Within PBEsol, AlSb in F-43m is found to have a volume of 30.2 Å³/atom. Measurements on it find a volume of 28.86 Å³/atom (diffraction). A sheet of WMo2S6 (+3.6% biaxial strain in its plane) was studied in RPBE+SOC, where its computed electronic band gap equals 0.85 eV. A sheet of Ta2PdSe6 was studied in PBEsol, where its density of electronic states g(E) within roughly 0.2 eV on either side of the Fermi level equals 0.169 states/eV per atom. Within PBEsol, Ba3Al2TiO8 in Cm (+0.5% biaxial strain in the (001) plane) is found to have a strain energy Es of 0.278 meV/atom and a mean biaxial stress (tension positive) of 0.733 GPa. Within PBE, ordered Co2Si0.75Ge0.25 in Pm ((001) biaxial strain, ε = +0.5%) is found to have a volume of 10.9 Å³/atom. orthorhombic perovskite TiFeO3 was studied in PBEsol (remark: not the ground state), where its lattice constant a equals 5.197 Å, its lattice parameter b equals 7.405 Å, its lattice parameter c equals 5.101 Å, its D_calc equals 5.133 g/cm3, its mean nearest-neighbour distance equals 1.967 Å and its minimum distance from Fe to any other atom equals 2.002 Å. Experiment gives TiFeO3 (ilmenite, R-3) a density of 4.7 g/cm³. Within PBEsol, smithsonite (ZnCO3) in R-3c (at 20 GPa) is found to have a volume of 8.3 Å³/atom. As measured, ZnCO3 (R-3c) at ambient pressure has a volume of 9.39 Å³/atom (diffraction). chalcopyrite ZnSiP2 in I-42d was studied in PBE, where its hole effective mass mh* harmonically averaged over directions equals 0.270 m₀. In the lab, it shows a hole mass of 0.4 m_e (300 K, Hall effect). Within PBE+U, Na8Ag6Ni2O9 in P-3 is found to have a volume of 14.5 Å³/atom. LaTiO2Se in P4/mmm was studied in r2SCAN, where its D_calc equals 6.051 g/cm3, its mean nearest-neighbour distance equals 2.286 Å, its lattice constant a equals 4.049 Å, its lattice parameter c equals 4.985 Å and its ⟨dNN⟩ (Se site, 2-fold coordination) equals 2.493 Å. Mn2PtNi5 in P4/mmm was studied in AM05, where its E_f equals -0.13 eV atom⁻¹. A nanosheet of InI was studied in PBEsol, where its conduction-band effective mass equals 0.21 m₀. Within LDA, Sc2LaAlO6 in R3 (at 9 GPa) is found to have a computed electronic band gap of 4.09 eV. CoPdNi2Si8 in Cm ((001) biaxial strain, ε = +0.8%) was studied in PBEsol, where its density of electronic states g(E) within roughly 0.4 eV on either side of the Fermi level equals 0.224 states/eV per atom, its strain energy Es equals 0.916 meV/atom and its mean biaxial stress (tension positive) equals 1.548 GPa. Within PBEsol, cubic CsPbF3 is found to have a D_calc of 5.951 g/cm3, a mean nearest-neighbour distance of 2.601 Å, a lattice constant a of 4.803 Å and a ⟨dNN⟩ (Pb site, 6-fold coordination) of 2.402 Å. Experiment gives it a density of 6 g/cm³ and a = 4.775 Å (diffraction). A sheet of Sc2SeTe2 was studied in revPBE, where its E_vac − E_CBM equals 4.79 eV.